DFT results

Calculations on InSc6N7 [Immm, No. 71] with PET-MAD-S 1.6 (machine-learned potential) yield a min. optical phonon freq. at Γ (imag. as negative) of 112.0 cm⁻¹.
With PBEsol, we obtain for rock-salt LiCl [Fm-3m] (+3% biaxial strain in the (111) plane, other dimensions held) a min. optical phonon freq. at Γ (imag. as negative) of 168.9 cm⁻¹, an average high-frequency dielectric constant of 3.002, a mean long-wavelength refractive index of 1.733 and an optical birefringence (extraordinary minus ordinary) of 0.000. Experiment gives unstrained LiCl (Fm-3m) an electronic permittivity of 2.75 (optical) and a refractive index of 1.662 (at 589.3 nm, immersion method).
With PBE, we obtain for a nanosheet of ZnSnTe2 (under an in-plane biaxial strain of +1.5%) a min. optical phonon freq. at Γ (imag. as negative) of 23.01 cm⁻¹.
With PBE, we obtain for MgNaBO3 [C2/c, No. 15] a min. optical phonon freq. at Γ (imag. as negative) of 55.77 cm⁻¹, an average high-frequency dielectric constant of 2.705 and a mean long-wavelength refractive index of 1.645.
With PBEsol, we obtain for hcp iridium [P63/mmc, No. 194] (biaxially strained by -2% in the (0001) plane) a min. optical phonon freq. at Γ (imag. as negative) of 123.9 cm⁻¹.
Calculations on Al5GaP3As3 [Cm, No. 8] with PET-MAD-S 1.6 (machine-learned potential) yield a min. optical phonon freq. at Γ (imag. as negative) of 65.36 cm⁻¹.
Calculations on ThNi2Ge2 [I4/mmm] (+0.75% biaxial strain in the (001) plane) with r²SCAN yield a min. optical phonon freq. at Γ (imag. as negative) of 28.00 cm⁻¹.
With MACE-MPA-0 (machine-learned potential), we obtain for TiSiO4 [Cmmm] a min. optical phonon freq. at Γ (imag. as negative) of 174.7 cm⁻¹.
Calculations on rhombohedral sodium niobate [R3c, No. 161] with MACE-MPA-0 (machine-learned potential) yield a min. optical phonon freq. at Γ (imag. as negative) of 99.60 cm⁻¹.
With PBEsol, we obtain for ordered HgS0.25Se0.75 [P3m1, No. 156] a min. optical phonon freq. at Γ (imag. as negative) of 19.52 cm⁻¹.
With SevenNet-l3i5 (machine-learned potential), we obtain for Ti2NiPt3Si2 [Pm, No. 6] a min. optical phonon freq. at Γ (imag. as negative) of 51.24 cm⁻¹.
With PBE, we obtain for a nanosheet of zirconium disulfide (ZrS2) (lattice fixed to that of SnS2) a min. optical phonon freq. at Γ (imag. as negative) of 145.5 cm⁻¹.
Calculations on CdCl2-type nickel chloride [R-3m, No. 166] (biaxially strained by +1% in the (0001) plane) with rev-vdW-DF2 yield a min. optical phonon freq. at Γ (imag. as negative) of 166.4 cm⁻¹.
Calculations on CdCuF3 [P2/m] with PBE yield a min. optical phonon freq. at Γ (imag. as negative) of 54.78 cm⁻¹.
With LDA, we obtain for ordered Sn0.5Ge0.5Te [R-3m, No. 166] (biaxially strained by +1.2% in the (0001) plane) a min. optical phonon freq. at Γ (imag. as negative) of -54.64 cm⁻¹.
With r²SCAN, we obtain for hcp Re [P63/mmc] a min. optical phonon freq. at Γ (imag. as negative) of 23.11 cm⁻¹.
With PBE, we obtain for cubic barium zirconate [Pm-3m, No. 221] (+3% (001) biaxial strain, out-of-plane dimension fixed) a min. optical phonon freq. at Γ (imag. as negative) of -68.06 cm⁻¹ and an average high-frequency dielectric constant of 4.899. In experiments on unstrained BaZrO3 (Pm-3m), the electronic permittivity is 4.
Calculations on Cd2PI [R3m, No. 160] (biaxially strained by -0.5% in the (0001) plane) with PET-OMat-S+D3(BJ) (machine-learned potential) yield a min. optical phonon freq. at Γ (imag. as negative) of 35.99 cm⁻¹.
Calculations on SnGe2Si3N8 [Pm, No. 6] (biaxially strained by -1.2% in the (010) plane) with r²SCAN yield a min. optical phonon freq. at Γ (imag. as negative) of 93.21 cm⁻¹, an average high-frequency dielectric constant of 4.596 and a mean long-wavelength refractive index of 2.144.
Calculations on Fe3Mn [Pm-3m, No. 221] (biaxially strained by +1% in the (001) plane) with PBEsol (remark: doubtful) yield a min. optical phonon freq. at Γ (imag. as negative) of 147.3 cm⁻¹.
Calculations on alpha-quartz silica [P3121, No. 152] (biaxially strained by -1% in the (0001) plane) with PBE yield a min. optical phonon freq. at Γ (imag. as negative) of 120.0 cm⁻¹.
With PBEsol, we obtain for Mg3SeTe2 [Imm2, No. 44] (+2.25% (010) biaxial strain, out-of-plane dimension fixed) a min. optical phonon freq. at Γ (imag. as negative) of 52.59 cm⁻¹.
Calculations on a sheet of C (+1.6% biaxial strain in its plane) with PET-OMat-S (machine-learned potential) yield a min. optical phonon freq. at Γ (imag. as negative) of 870.2 cm⁻¹.
Calculations on 2H-zinc sulfide with revPBE+D3 yield a min. optical phonon freq. at Γ (imag. as negative) of 67.46 cm⁻¹.